| Formula | Symmetry | observed | Theory | Volume [Å³/atom] |
|---|---|---|---|---|
| Zr₂CS MAX phase | - | volume = 15.12 Å³/atom (diffraction) | r2SCAN | 16 |
| double perovskite La₂ZnTiO₆ | - | volume = 12.33 Å³/atom (diffraction) | HSE06 | 12 |
| Bi₂Sb₂S₃Te₃ | Pm | - | rVV10 | 31 |
| Mg₂RuIn | P6₃/mmc | - | r2SCAN | 19 |
| VIr₂Te₆ | C2/m | - | r2SCAN | 25 |
| Sn₃SiO₈ | P2/m | - | rigid-ion Morse (force field) | 11 |
| MgY₂Cu₂ | P4/mbm | volume = 21.76 Å³/atom (diffraction) | PBEsol | 21 |
| TiV₃Ru₈Ni₄ | I4/mmm | - | r2SCAN | 13 |
| GaAl2AsSb2 | I-4m2 | - | PBEsol | 27 |
| MnFe | P-6m2 | - | PBEsol | 10 |
| MgY₃Ir₂RhZn₂ | Amm2 | - | PET-MAD-S 1.6 (machine-learned potential) | 19 |
| TiPd4 | I4/m | - | r2SCAN+SOC | 15 |
| Mo₂Sn₃Te₁₀ | C2/m | - | PBEsol | 28 |
| CdHg₄SeTe₄ | P1 | - | LDA | 31 |
| La4SOSe4 | Amm2 | - | PBEsol | 26 |
| Sb₂S₂Te | R-3m | - | HSE06+D3 | 27 |
| RbAgF2 | R-3m | - | PET-OMat-S (machine-learned potential) | 27 |
| Ra2PdO3 | Immm | - | r2SCAN+D3(BJ)-ATM | 19 |
| Cd6S5O | R3 | - | MACE-MPA-0 (machine-learned potential) | 24 |
| PtCd₄ | I4/m | - | PBEsol | 18 |
| K₂Al₂As₂O | P-1 | - | r2SCAN | 22 |
| SrCaB₄C₄ | I422 | - | AM05 | 11 |
| Sc₂PSb | P4/mmm | - | r2SCAN | 22 |
| CaV2O6 | C2/m | - | r2SCAN | 14 |
| cubic TiAl₃ | - | - | PBEsol | 15 |
| Ni₃PtAg₂Cu₂Al₈ | Fmm2 | - | PBEsol | 14 |
| MnBiO₄ | I4₁/amd | - | PBEsol | 14 |
| MnRhAs | P6₃mc | MnRhAs (P-62m): volume = 15.02 Å³/atom (diffraction) | PBEsol | 15 |
| NaLiCuAs | Ama2 | - | PBEsol+U | 18 |
| Li₃CeBiAs | C2/m | - | PBEsol | 20 |
| AlGeO₃ | P-31m | - | SevenNet-l3i5 (machine-learned potential) | 12 |
| MgHg2STe2 | Cm | - | r2SCAN | 31 |